r2SCAN+rVV10 run on LuOCl (space group P4/nmm) finished: mean atomic volume = 15.8 Å^3/atom
r2SCAN+D4 run on AgBiS2 (space group P-3m1) finished: mean atomic volume = 22.4 Å^3/atom
r2SCAN meta-GGA run on LuMgRuBi (space group F-43m) finished: mean atomic volume = 19.7 Å^3/atom
r2SCAN+rVV10 run on rock-salt AgCl (space group Fm-3m) finished: mean atomic volume = 20.8 Å^3/atom; vs expt.: volume 21.33 Å³/atom (diffraction)
r2SCAN meta-GGA run on RbKO (space group P4/nmm) finished: mean atomic volume = 23.0 Å^3/atom
r2SCAN+rVV10 run on Na3Mn2OsH9 (space group R32) finished: mean atomic volume = 11.2 Å^3/atom
HSEsol run on Ag2TeS3 (space group Cc) finished: mean atomic volume = 22.7 Å^3/atom; vs expt.: volume 22.90 Å³/atom (diffraction)
DFT (PBE) run on TlTe (space group I4/mcm) finished: mean atomic volume = 34.9 Å^3/atom; vs expt.: TlTe (P42/nmc): volume 31.97 Å³/atom (diffraction)
r2SCAN meta-GGA run on Al2Ti2O7 (space group Cm) finished: mean atomic volume = 10.5 Å^3/atom
r2SCAN+rVV10 run on CsZnAs (space group P63/mmc) finished: mean atomic volume = 30.1 Å^3/atom
r2SCAN meta-GGA run on LuB2C2 (space group Pbam), non-spin-polarized finished: mean atomic volume = 9.9 Å^3/atom; vs expt.: LuB2C2 (P4/mbm): volume 9.76 Å³/atom (diffraction)
DFT (PBE) run on AlSiP3 (space group Pnma) finished: mean atomic volume = 18.0 Å^3/atom; vs expt.: volume 17.61 Å³/atom (diffraction)
optB86b-vdW run on TlSbO3 (space group R-3) finished: mean atomic volume = 17.8 Å^3/atom; vs expt.: TlSbO3 (P6322): volume 17.40 Å³/atom (diffraction)
DFT (PBE) run on Y3InN (space group Pm-3m) finished: mean atomic volume = 22.4 Å^3/atom
r2SCAN+U run on LiHgMoF6 (space group P-31c) finished: mean atomic volume = 13.4 Å^3/atom
r2SCAN meta-GGA run on KSrSb (space group P-62m) finished: mean atomic volume = 39.4 Å^3/atom